DFT (r2SCAN) run on Hf2Au2O5 (space group #12) finished: calculated bandgap = 2.14 eV
GW (G0W0 from r2SCAN) run on ScAl3N4 (space group Cm) finished: calculated bandgap = 5.43 eV
hybrid DFT (HSE06) run on Mn3LiNaRbP3 (space group #99) finished: calculated bandgap = 1.53 eV
hybrid DFT (HSE06) run on AgLi2SiO4 (space group #15) finished: calculated bandgap = 1.99 eV
hybrid DFT (HSE06) run on TcLaK14Si4O20 (space group #82) finished: calculated bandgap = 1.03 eV
DFT (r2SCAN) run on Al2Os3ReTa2 (space group #224) finished: calculated bandgap = 0.00 eV
hybrid DFT (HSE06) run on Ni2Mg5O8 (space group #164) finished: calculated bandgap = 2.10 eV
r2SCAN+rVV10 run on Sn2OS3 (space group #164) finished: calculated bandgap = 1.82 eV
DFT (r2SCAN) run on Ga2NbTiHf2 (space group #26) finished: calculated bandgap = 0.00 eV
r2SCAN+rVV10 run on Ru2P2S (space group #62) finished: calculated bandgap = 0.00 eV
DFT (r2SCAN) run on ZnRhW2 (space group #59) finished: calculated bandgap = 0.00 eV
hybrid DFT (HSE06) run on ZnYAsO (space group #129) finished: calculated bandgap = 1.80 eV [observed: band gap 1.9 eV (optical)]
DFT (r2SCAN) run on Ru5Mg (space group #63) finished: calculated bandgap = 0.00 eV
r2SCAN+rVV10 run on Cu5O4F (space group #11) finished: calculated bandgap = 0.00 eV
G0W0 with spin-orbit coupling run on Ga3SbTe3 (space group #160) finished: calculated bandgap = 0.86 eV
hybrid DFT (HSE06) run on Rb3IrO4 (space group I4/mmm) finished: calculated bandgap = 1.74 eV
hybrid DFT (HSE06) run on LiAlSe2O8 (space group #5) finished: calculated bandgap = 6.09 eV
hybrid DFT (HSE06) run on Fe4Bi2O9 (space group #55) finished: calculated bandgap = 3.59 eV [observed: band gap 2.1 eV (approximate value)]
DFT (r2SCAN) run on CrZr2B2 (space group #127) finished: calculated bandgap = 0.00 eV
r2SCAN+rVV10 run on AlSnN (space group P-3m1) finished: calculated bandgap = 0.00 eV
hybrid DFT (HSE06) run on RuFeO4 (space group #18) finished: calculated bandgap = 1.50 eV
HSE06+D3 run on InVTe3 (space group R-3m) finished: calculated bandgap = 0.87 eV
hybrid DFT (HSE06) run on Cs2Te (space group #122) finished: calculated bandgap = 2.12 eV [observed: Cs2Te (Pnma): band gap 3.3 eV]
DFT (r2SCAN) run on ScPtTmO5 (space group #15) (remark: 4f levels left out) finished: calculated bandgap = 1.22 eV